DFT results

Task: estimate the PET-OMat-S (machine-learned potential) result for body-centered cubic vanadium.
Answer: average volume per atom 13 Å³/atom
Experimentally, it has a volume of 13.72 Å³/atom (diffraction).

Q: What does SCC-DFTB (tight binding) give for hexagonal diamond silicon (+1.5% uniaxial strain along [11-20])?
A: The average volume per atom is 21 Å³/atom.
Measurements on unstrained Si (Fd-3m) find a volume of 20.02 Å³/atom (diffraction).

Q: What does DFT-PBEsol give for C3 Nb1 Ta1 W1 [I4mm]?
A: The average volume per atom is 11 Å³/atom.

Task: estimate the DFT-r2SCAN result for Pt1 Ru1 Si2 Zr1 [I-4m2].
Answer: average volume per atom 16 Å³/atom

Q: What does DFT-PBEsol give for rock-salt barium sulfide [Fm-3m]?
A: The average volume per atom is 32 Å³/atom.
As measured, it has a volume of 32.58 Å³/atom (diffraction).

Task: estimate the revPBE result for Al1 C1 Nb1 [P4/nmm].
Answer: average volume per atom 13 Å³/atom

Q: What does DFT-PBEsol give for Ca1 Tl3 [Pm-3m]?
A: The average volume per atom is 27 Å³/atom.
Measurements on it find a volume of 27.54 Å³/atom (diffraction).

Task: estimate the DFT (LDA) result for fluorite-type PtGa2 [Fm-3m] (+1% biaxial strain in the (110) plane).
Answer: average volume per atom 17 Å³/atom
When unstrained PtGa2 (Fm-3m) is measured, the volume is 17.21 Å³/atom (diffraction).

Q: What does DFT-PBEsol give for ordered AlP0.5Sb0.5 [P-4m2] (-2% uniaxial strain along [100])?
A: The average volume per atom is 24 Å³/atom.

Q: What does DFT-PBEsol give for Ag1 Ir2 Y3 [P-3m1]?
A: The average volume per atom is 20 Å³/atom.

Task: estimate the DFT-PBEsol result for fluorite-type NbH2 [Fm-3m] (+1.2% uniaxial strain along [001]).
Answer: average volume per atom 8 Å³/atom
In experiments on unstrained NbH2 (Fm-3m), the volume is 7.92 Å³/atom (diffraction).

Q: What does DFT-PBE give for La1 Ni2 Si2 [I4/mmm]?
A: The average volume per atom is 16 Å³/atom.

Task: estimate the DFT-PBEsol result for B6 Mo1 Ti2 [R-3m].
Answer: average volume per atom 8 Å³/atom

Task: estimate the DFT-r2SCAN result for rock-salt lanthanum monotelluride (-1.5% biaxial strain in the (111) plane).
Answer: average volume per atom 34 Å³/atom
Measurements on unstrained LaTe (Fm-3m) find a volume of 33.32 Å³/atom (diffraction).

Task: estimate the PET-OMAD-S (machine-learned potential) result for antiperovskite Ti3InC.
Answer: average volume per atom 15 Å³/atom

Q: What does DFT (LDA) give for Ca1 Co2 Ge2 [I4/mmm]?
A: The average volume per atom is 15 Å³/atom.

Task: estimate the optB88-vdW result for B2 CoAl [Pm-3m] (+1% uniaxial strain along [001]).
Answer: average volume per atom 11 Å³/atom

Q: What does DFT-PBE give for AgLi [I41/amd]?
A: The average volume per atom is 16 Å³/atom.
As measured, AgLi (Pm-3m) has a volume of 15.90 Å³/atom (diffraction).

Task: estimate the PET-OMAD-S (machine-learned potential) result for antifluorite Mg2Ge [Fm-3m].
Answer: average volume per atom 21 Å³/atom

Task: estimate the WC result for wurtzite boron phosphide.
Answer: average volume per atom 12 Å³/atom
As measured, BP (F-43m) has a volume of 11.77 Å³/atom (diffraction).

Q: What does PET-OMAD-S (machine-learned potential) give for anti-CdCl2-type cesium oxide [R-3m] (at 1.5 GPa)?
A: The average volume per atom is 29 Å³/atom.
In the lab, Cs2O (R-3m) at ambient pressure shows a volume of 33.10 Å³/atom (diffraction).

Q: What does AM05 give for C2 Hf1 Si1 [P-4m2]?
A: The average volume per atom is 13 Å³/atom.

Q: What does DFT-PBEsol give for CdHgS2 [R3m]?
A: The average volume per atom is 25 Å³/atom.

Q: What does DFT-PBEsol give for cubic gallium phosphide (at 2 GPa)?
A: The average volume per atom is 20 Å³/atom.
Experimentally, GaP (F-43m) at ambient pressure has a volume of 20.24 Å³/atom (diffraction).

Q: What does PBEsol+D3(BJ) give for ordered Mg0.5Cd0.5Se [P3m1]?
A: The average volume per atom is 26 Å³/atom.

Q: What does DFT-PBE give for cubic cadmium telluride (at 1 GPa)?
A: The average volume per atom is 35 Å³/atom.
When CdTe (F-43m) at ambient pressure is measured, the volume is 34.01 Å³/atom (diffraction).

Q: What does PET-OMAD-S (machine-learned potential) give for CuBr [Fm-3m]?
A: The average volume per atom is 18 Å³/atom.
In the lab, CuBr (F-43m) shows a volume of 23.03 Å³/atom (diffraction).

Q: What does MS2 give for B4PAsSb2 [I-42m]?
A: The average volume per atom is 15 Å³/atom.

Q: What does DFT-PBEsol give for α-GeTe [R3m] (-1% biaxial strain in the (0001) plane)?
A: The average volume per atom is 26 Å³/atom.
Experimentally, unstrained GeTe (Fm-3m) has a volume of 26.81 Å³/atom (diffraction).

Q: What does PET-OMat-S (machine-learned potential) give for wurtzite cadmium selenide [P63mc]?
A: The average volume per atom is 30 Å³/atom.
When CdSe (P63mc) is measured, the volume is 28.05 Å³/atom (diffraction).

Task: estimate the PBEsol+D3(BJ) result for GaInP2 [P3m1].
Answer: average volume per atom 22 Å³/atom

Q: What does EAM (force field) give for bcc sodium (-0.5% biaxial strain in the (110) plane)?
A: The average volume per atom is 39 Å³/atom.
Measurements on unstrained Na (Im-3m) find a volume of 39.49 Å³/atom (293 K, diffraction).